First-principles data

PBEsol predicts that SiGeO4 [Cmmm] has a Voigt–Reuss–Hill shear modulus of 166.6 GPa and a Young's modulus E in the Hill approximation of 414.3 GPa.
MACE-MPA-0 (machine-learned potential) gives Ba3Hf2ZrO9 [P-3m1] a Voigt–Reuss–Hill shear modulus of 92.86 GPa, a Young's modulus E in the Hill approximation of 232.4 GPa, a C11 of 276.5 GPa, a C12 of 92.38 GPa, a C13 of 99.04 GPa and a C33 of 269.6 GPa.
MACE-MPA-0 (machine-learned potential) predicts that LaSc₂BO₆ [No. 155] has a Voigt–Reuss–Hill shear modulus of 39.41 GPa, a Young's modulus E in the Hill approximation of 106.2 GPa, a C11 of 209.2 GPa, a C12 of 117.7 GPa, a C13 of 57.99 GPa and a C33 of 174.3 GPa.
PET-OMat-S+D3(BJ) (machine-learned potential) gives Be₂BiI [No. 156] a Voigt–Reuss–Hill shear modulus of 14.50 GPa, a Young's modulus E in the Hill approximation of 36.37 GPa, a C11 of 65.52 GPa, a C12 of 43.85 GPa, a C13 of 0.33 GPa and a C33 of 33.91 GPa.
GFN1-xTB (tight binding) predicts that In₆P₅As [No. 146] has a Voigt–Reuss–Hill shear modulus of 23.78 GPa, a Young's modulus E in the Hill approximation of 63.57 GPa, a C11 of 98.42 GPa, a C12 of 50.08 GPa, a C13 of 42.06 GPa and a C33 of 120.0 GPa.
PET-OMat-S (machine-learned potential) predicts that Li₂Zn [No. 191] has a Voigt–Reuss–Hill shear modulus of 17.20 GPa, a Young's modulus E in the Hill approximation of 42.85 GPa, a C11 of 52.16 GPa, a C12 of 17.57 GPa, a C13 of 8.39 GPa and a C33 of 82.23 GPa.
PET-MAD-S 1.6 (machine-learned potential) predicts that Sc₃In₂N₅ [No. 166] has a Voigt–Reuss–Hill shear modulus of 123.3 GPa, a Young's modulus E in the Hill approximation of 305.2 GPa, a C11 of 391.7 GPa, a C12 of 105.0 GPa, a C13 of 90.82 GPa and a C33 of 387.0 GPa.
MACE-MPA-0 (machine-learned potential) gives Co3Ni4Cu [P3m1] a Voigt–Reuss–Hill shear modulus of 84.19 GPa, a Young's modulus E in the Hill approximation of 220.2 GPa, a C11 of 329.5 GPa, a C12 of 154.1 GPa, a C13 of 101.7 GPa and a C33 of 345.5 GPa.
MACE-MPA-0 (machine-learned potential) predicts that InGaS3 [R32] has a Voigt–Reuss–Hill shear modulus of 21.19 GPa, a Young's modulus E in the Hill approximation of 58.41 GPa, a C11 of 121.6 GPa, a C12 of 77.72 GPa, a C13 of 49.62 GPa and a C33 of 124.4 GPa.
Experiment gives GaSb (F-43m) a shear modulus of 34 GPa (polycrystal, 298 K). Experiment gives GaSb (zincblende, F-43m) a Young's modulus of 88 GPa (isotropic polycrystal average). PET-OMat-S (machine-learned potential) predicts that wurtzite gallium antimonide has a Voigt–Reuss–Hill shear modulus of 27.25 GPa, a Young's modulus E in the Hill approximation of 67.64 GPa, a C11 of 82.68 GPa, a C12 of 28.59 GPa, a C13 of 18.97 GPa and a C33 of 93.33 GPa.
PET-OMat-S (machine-learned potential) gives CoNiCu [No. 156] a Voigt–Reuss–Hill shear modulus of 75.53 GPa, a Young's modulus E in the Hill approximation of 198.4 GPa, a C11 of 311.6 GPa, a C12 of 129.0 GPa, a C13 of 98.28 GPa and a C33 of 319.4 GPa.
PET-OMat-S (machine-learned potential) gives Fe₂PtNi₅ [No. 47] a Voigt–Reuss–Hill shear modulus of 92.58 GPa and a Young's modulus E in the Hill approximation of 235.6 GPa.
SevenNet-l3i5 (machine-learned potential) predicts that RuCo₃NiSi₁₀ [No. 44] (remark: doubtful: it relaxed to a cell whose proportions differ from the given one's by over 8%) has a Voigt–Reuss–Hill shear modulus of 28.02 GPa, a Young's modulus E in the Hill approximation of 79.59 GPa, a Hill-averaged Poisson ratio of 0.420, an isotropic aggregate V_P of 6.302 km/s, a S-wave velocity of the polycrystalline material of 2.339 km/s and a Θ_D (elastic) of 333.3 K.
SevenNet-l3i5 (machine-learned potential) gives HfZrS₄ [No. 11] a Voigt–Reuss–Hill shear modulus of 35.79 GPa, a Young's modulus E in the Hill approximation of 92.11 GPa, a Hill-averaged Poisson ratio of 0.287, an isotropic aggregate V_P of 4.702 km/s, a S-wave velocity of the polycrystalline material of 2.571 km/s and a Θ_D (elastic) of 312.7 K.
rigid-ion Morse (force field) gives Mn₂SnTiO₆ [No. 146] a Voigt–Reuss–Hill shear modulus of 68.34 GPa, a Young's modulus E in the Hill approximation of 176.3 GPa, a C11 of 279.0 GPa, a C12 of 110.6 GPa, a C13 of 74.14 GPa and a C33 of 205.1 GPa.
In the lab, BN (F-43m) shows a shear modulus of 405 GPa (cubic, polycrystal, 298 K), a Young's modulus of 900 GPa (cubic), a C11 of 820 GPa (cubic, 298 K), a C12 of 190 GPa (cubic, 298 K) and a C44 of 480 GPa. PET-OMAD-S (machine-learned potential) predicts that zinc blende boron nitride has a Voigt–Reuss–Hill shear modulus of 337.1 GPa, a Young's modulus E in the Hill approximation of 772.6 GPa, a C11 of 707.3 GPa, a C12 of 191.8 GPa and a C44 of 403.4 GPa.
LDA gives YScAl₂N₄ [No. 10] a Voigt–Reuss–Hill shear modulus of 137.0 GPa and a Young's modulus E in the Hill approximation of 341.9 GPa.
PET-MAD-S 1.6 (machine-learned potential) gives Hg₄PTe₂Br [No. 25] a Voigt–Reuss–Hill shear modulus of 9.18 GPa and a Young's modulus E in the Hill approximation of 25.04 GPa.
PBE predicts that B1 indium nitride has a Voigt–Reuss–Hill shear modulus of 92.69 GPa, a Young's modulus E in the Hill approximation of 231.6 GPa, a C11 of 244.7 GPa, a C12 of 108.8 GPa, a C44 of 114.1 GPa and a Hill-averaged Poisson ratio of 0.249.
MACE-MPA-0 (machine-learned potential) gives Ag₉In₂Sb [No. 10] a Voigt–Reuss–Hill shear modulus of 17.46 GPa, a Young's modulus E in the Hill approximation of 48.38 GPa, a Hill-averaged Poisson ratio of 0.386, an isotropic aggregate V_P of 3.153 km/s, a S-wave velocity of the polycrystalline material of 1.359 km/s and a Θ_D (elastic) of 170.2 K.
LDA gives ilmenite-type magnesium metastannate a Voigt–Reuss–Hill shear modulus of 85.58 GPa, a Young's modulus E in the Hill approximation of 217.3 GPa, a C11 of 307.4 GPa, a C12 of 124.1 GPa and a C13 of 82.92 GPa.
Stillinger-Weber (force field) gives CdZn₂STe₂ [No. 8] a Voigt–Reuss–Hill shear modulus of 28.03 GPa, a Young's modulus E in the Hill approximation of 73.93 GPa, a Hill-averaged Poisson ratio of 0.319, an isotropic aggregate V_P of 4.397 km/s, a S-wave velocity of the polycrystalline material of 2.268 km/s and a Θ_D (elastic) of 252.2 K.
PET-OMAD-S+D3(BJ) (machine-learned potential) gives Ga₂TeSe [No. 160] a Voigt–Reuss–Hill shear modulus of 22.69 GPa, a Young's modulus E in the Hill approximation of 56.57 GPa, a C11 of 86.01 GPa, a C12 of 25.44 GPa, a C13 of 16.18 GPa and a C33 of 56.63 GPa.
GFN1-xTB (tight binding) predicts that SnSi₄ [No. 12] has a Voigt–Reuss–Hill shear modulus of 37.40 GPa, a Young's modulus E in the Hill approximation of 97.14 GPa, a Hill-averaged Poisson ratio of 0.298, a Vickers hardness (empirical model) of 5.648 GPa, an isotropic aggregate V_P of 6.335 km/s and a S-wave velocity of the polycrystalline material of 3.395 km/s.